{"formula": "AlBSe4Zn", "sg": "I-4, tetragonal", "xc": "r²SCAN", "formation energy [eV/atom]": -0.65}
{"formula": "As4BIn4Sb", "sg": "R3m, rhombohedral", "xc": "optB88-vdW", "remark": "doubtful: it includes the strain energy of another functional's geometry", "formation energy [eV/atom]": 0.10}
{"formula": "Si4Ta4Ti3Zr", "sg": "C2/m, monoclinic", "xc": "r²SCAN", "formation energy [eV/atom]": -0.53}
{"formula": "MoNbS2Se2", "sg": "Amm2, orthorhombic", "xc": "BEEF-vdW", "density of states within about 0.4 eV of the Fermi level [states/eV per atom]": 0.517}
{"formula": "Hf2SSe5Ti", "sg": "Cm, monoclinic", "case": "under an applied pressure of 3 GPa", "xc": "r2SCAN+D3(BJ)", "lattice constant a [Å]": 13.24, "lattice constant b [Å]": 3.620, "lattice constant c [Å]": 8.561, "density [g/cm³]": 6.962, "mean distance to the nearest neighbour [Å]": 2.551, "shortest distance from Se to its first shell of neighbours [Å]": 2.538}
{"formula": "BiNaO6Ti2", "sg": "Imm2, orthorhombic", "xc": "PBEsol", "theoretical smallest direct gap [eV]": 2.467, "experiment": "Bi0.5Na0.5TiO3 (rhombohedral perovskite, R3c): band gap = 3.3 eV"}
{"formula": "Cu4Ni2Y", "sg": "I4/mmm, tetragonal", "xc": "HISS", "volume [Å³/atom]": 13.6}
{"formula": "CN2V6", "sg": "P-31m, trigonal", "xc": "HSE06", "bulk modulus [GPa]": 302}
{"formula": "CaCdO4V", "sg": "Cm, monoclinic", "xc": "PBEsol", "remark": "without LO-TO splitting", "highest zone-center phonon [cm-1]": 683}
{"formula": "ZnSiO3", "sg": "Amm2", "xc": "HSE06", "lowest optical phonon at the zone centre (negative if imaginary) [cm⁻¹]": 88.63}
{"formula": "Mn4NbTi", "sg": "F-43m, cubic", "case": "same cell size and shape as HfTiMn4", "xc": "LDA", "density of states within about 0.2 eV of the Fermi level [states/eV per atom]": 1.803, "largest spin moment on one atom [μB]": 0.000}
{"formula": "Al5C3N", "sg": "P63mc, hexagonal", "xc": "PBEsol", "remark": "without LO-TO splitting", "highest zone-center phonon [cm-1]": 864, "experiment": "highest zone-centre phonon = 855 cm⁻¹ (powder, Raman backscattering)"}
{"formula": "BCuHgS4Zn", "sg": "I-4, tetragonal", "xc": "r²SCAN", "theoretical band gap [eV]": 0.97}
{"formula": "CsScTe2", "sg": "R3m, rhombohedral", "xc": "M05", "theoretical smallest direct gap [eV]": 2.857}
{"formula": "Ga3BP4", "sg": "Cm", "xc": "HSE06", "theoretical band gap [eV]": 1.42}
{"formula": "Nb3Sb", "sg": "Pm-3n, cubic", "case": "under an applied pressure of 2 GPa", "xc": "r²SCAN", "density of states within about 0.2 eV of the Fermi level [states/eV per atom]": 0.496, "shear modulus (Hill average) [GPa]": 91.90, "Young's modulus (Hill average) [GPa]": 237.5, "elastic constant C11 [GPa]": 348.1, "elastic constant C12 [GPa]": 111.4, "elastic constant C44 [GPa]": 77.53}
{"formula": "Al2CuPt", "sg": "I4/mmm, tetragonal", "xc": "PBEsol", "elastic constant C13 [GPa]": 167.6, "elastic constant C33 [GPa]": 171.9, "elastic constant C44 [GPa]": 97.26, "Drude plasma energy (mean over directions) [eV]": 7.289, "Drude plasma energy (in the basal plane) [eV]": 7.246, "Drude plasma energy (along c) [eV]": 7.375}
{"formula": "CHf4N3", "sg": "I4/mmm, tetragonal", "xc": "PBEsol", "resistivity at 300 K [μΩ cm]": 12.3}
{"formula": "ordered Mg0.5Zn0.5S", "sg": "P3m1, trigonal", "case": "ε_biax = +1.2% in the (0001) plane", "xc": "HSE06", "theoretical band gap [eV]": 3.59}
{"formula": "corundum-type O3Ti2", "xc": "TASK", "density of states within about 0.4 eV of the Fermi level [states/eV per atom]": 0.485}
{"formula": "BaO6WZr", "sg": "P312, trigonal", "xc": "LDA", "mean electronic relative permittivity": 4.135, "long-wavelength refractive index (mean over directions)": 2.034, "birefringence (extraordinary less ordinary index)": -0.278}
{"formula": "BaAl2TiO6", "sg": "R-3", "xc": "rigid-ion Morse (force field)", "volume [Å³/atom]": 13.7}
{"formula": "ordered AlSb0.6As0.4", "sg": "Cm, monoclinic", "xc": "r²SCAN", "hole mass (harmonic mean over directions) [m_e]": 0.234}
{"formula": "alpha-cristobalite GeO2", "sg": "P41212", "case": "+0.75% uniaxial strain along [100]", "xc": "r2SCAN-L", "energy relative to the unstrained cell [meV/atom]": -0.268, "uniaxial stress, positive in tension [GPa]": 0.274}